Calculated properties

| crystal | space group | system | observed | method | remark | result |
|---|---|---|---|---|---|---|
| 2H-SnS2 | P-3m1 | at 1.5 GPa | - | PET-MAD-S 1.6+D3(BJ) (machine-learned potential) | - | average volume per atom 22 A^3/atom |
| ordered HfS1.75Se0.25 | P3m1 | (0001) in-plane biaxial strain of -1.5% | - | PBE+D3(BJ) | doubtful | average high-frequency dielectric constant 10.14; n_∞ (orientational average) 3.184 |
| ZnNi2O4 | Imma | -2.25% uniaxial strain along [100], other dimensions held | - | PBEsol | - | average nearest-neighbor distance ⟨d_NN⟩ 1.905 angstrom; minimum distance from O to its nearest neighbors 1.889 angstrom; maximum distance from O to its first-shell neighbors 2.019 angstrom |
| Si3GeSn2 | P3m1 | - | - | r2SCAN | - | E_f 0.2 eV atom⁻¹ |
| orthorhombic HfCaO3 | Pnma | - | - | PBE | - | electron band mass 0.82 mₑ |
| potassium tantalum oxide (KTaO3) | Cmcm | - | KTaO3 (perovskite, Pm-3m): formation enthalpy -1408 kJ/mol, or -2.919 eV/atom (powder, calorimetry) | r2SCAN | - | E_f -2.7 eV atom⁻¹ |
| barium iron tungsten oxide (Ba2FeWO6) | Fm-3m | - | Ba2FeWO6 (I4/m): ordered moment 3.49 μB (for Fe, 10 K, neutron powder diffraction) | PW91 | - | density of states within about 0.2 eV of the Fermi energy 0.224 states/eV per atom; degree of spin polarisation around E_F -100 %; largest local magnetic moment (spin contribution) 3.611 μB |
| intermetallic PbSnBi2 | P3m1 | (0001) in-plane biaxial strain of +0.75% | - | PBE | - | average volume per atom 39 A^3/atom |
| SiTe2 | I-42d | - | SiTe2 (phase not stated): density 4.39 g/cm³ | PBEsol | - | ρ_calc 4.845 g/cc; average nearest-neighbor distance ⟨d_NN⟩ 2.526 angstrom; unit-cell edge length a 6.283 angstrom; cell length c 9.839 angstrom; ⟨d_NN⟩ (Te site, 2-fold coordination) 2.526 angstrom |
| GeBiInSe4 | I-4m2 | - | - | PBEsol | - | ρ_calc 6.671 g/cc; average nearest-neighbor distance ⟨d_NN⟩ 2.785 angstrom; unit-cell edge length a 5.681 angstrom; cell length c 10.99 angstrom; ⟨d_NN⟩ (In site, 6-fold coordination) 2.808 angstrom |
| ordered Ni2Ge0.5Si0.5 | Pmmn | - | - | PBE | - | unit-cell edge length a 3.967 angstrom; lattice constant b 5.043 angstrom; cell length c 6.893 angstrom; ρ_calc 8.079 g/cc; average nearest-neighbor distance ⟨d_NN⟩ 2.358 angstrom |
| ordered Si0.5Ge0.5 | P-6m2 | (10-10) in-plane biaxial strain of -0.5% | Si0.5Ge0.5 (alloy, amorphous): optical gap 1.43 eV (film, hydrogenated a-Si,Ge:H, about 50 at.% Ge, magnetron sputtered, Tauc plot) | GLLB-SC | - | calculated E_gap 0.6 eV |
| ordered CdSe0.8Te0.2 | I-4m2 | - | - | PBEsol | - | electron band mass 0.04 mₑ |
| alpha-Sn | Fd-3m | - | - | PBEsol | doubtful | density of states within about 0.2 eV of the Fermi energy 0.070 states/eV per atom |
| MgZn7S8 | Pm | - | - | PBEsol | - | E_f -0.9 eV atom⁻¹ |
| NiIrGeSi | Pmn21 | - | - | PET-OMat-S (machine-learned potential) | - | G_VRH 70.35 GPa; E_Hill 184.7 GPa |